{"formula": "Se₆V₂Zr", "sg": "P3̄1m, No. 162", "xc": "PBEsol+SOC", "density of states within about 0.2 eV of the Fermi energy [states/eV per atom]": 0.598, "highest spin magnetic moment among all atomic sites [μ_B]": 1.161, "maximum absolute local orbital moment [μ_B]": 0.020}
{"formula": "Ir7Cd", "sg": "Fm-3m", "xc": "r²SCAN", "bulk modulus B [GPa]": 324}
{"formula": "Cr2Co3Sn2", "sg": "R3m", "xc": "BEEF-vdW", "remark": "doubtful: it includes the strain energy of another functional's geometry", "formation enthalpy [eV per atom]": 0.15}
{"formula": "hcp Ni", "sg": "P6₃/mmc, No. 194", "xc": "r²SCAN", "remark": "doubtful", "average Fermi velocity [10⁵ m/s]": 2.565}
{"formula": "Cs2NaYbI6", "sg": "Fm-3m", "xc": "r²SCAN", "volume [Å³/atom]": 45.1}
{"formula": "Ga₂NiSr", "sg": "Cmcm, No. 63", "xc": "SevenNet-l3i5 (machine-learned potential)", "shear modulus (VRH average) [GPa]": 18.52, "Young's modulus (Voigt–Reuss–Hill average) [GPa]": 49.92, "isotropic Poisson ratio (VRH)": 0.347, "polycrystalline P-wave velocity [km/s]": 3.756, "S-wave velocity of the polycrystalline material [km/s]": 1.816, "Debye temperature ΘD from the average sound velocity [K]": 219.8}
{"formula": "C₂₈H₁₈N₆", "sg": "P1̄, No. 2", "xc": "HSE06+D3(BJ)", "calculated direct gap Eg,dir [eV]": 0.480}
{"formula": "CaSe₂Y", "sg": "P6₃/mmc, No. 194", "xc": "r²SCAN", "bulk modulus B [GPa]": 64}
{"formula": "GeSn₃W₂", "sg": "Cm, No. 8", "case": "under +2.25% shear between [010] and [001]", "xc": "revTPSS", "density of states within about 0.2 eV of the Fermi energy [states/eV per atom]": 0.276}
{"formula": "CrPd₈", "sg": "I4/mmm, No. 139", "case": "ferromagnetic configuration", "xc": "r²SCAN", "remark": "doubtful: it includes the strain energy of another functional's geometry", "formation enthalpy [eV per atom]": -0.07}
{"formula": "Cu₂S₂Sr", "sg": "I4/mmm, No. 139", "xc": "GGA-PBEsol", "volume [Å³/atom]": 17.2}
{"formula": "CdTiSO6", "sg": "P-31c", "xc": "HSE", "calculated direct gap Eg,dir [eV]": 4.141}
{"formula": "S₆TiZr₂", "sg": "P3̄1m, No. 162", "xc": "DFT-LDA", "lowest optical phonon frequency at Γ (imaginary shown as negative) [cm-1]": 70.03}
{"formula": "Li₂NbO₃", "sg": "Immm, No. 71", "xc": "MACE-MPA-0 (machine-learned potential)", "formation enthalpy [eV per atom]": -2.44}
{"formula": "Co₂MnSi", "sg": "Fm3̄m, No. 225", "case": "at the lattice parameters of MnRh₂Si", "xc": "PBEsol+DMFT", "largest paramagnetic-state d-shell local moment at long times [μ_B]": 3.662, "largest instantaneous d-shell magnetic moment [μ_B]": 3.798}
{"formula": "C₄H₆O₂S₂", "sg": "P1̄, No. 2", "case": "pressure: 1.5 GPa", "xc": "HSE06+D3", "a-axis length [Å]": 5.072, "unit cell dimension b [Å]": 5.516, "c-axis length [Å]": 10.40, "crystal density [g/cm3]": 1.817, "mean nearest-neighbour distance [Å]": 1.201, "smallest first-neighbour distance of oxygen [Å]": 1.014, "measured": "C4H6O2S2 (P-1): a = 5.291, b = 5.784, c = 10.625 Å (single crystal, 153 K, single-crystal X-ray diffraction, on the paper's own axes)"}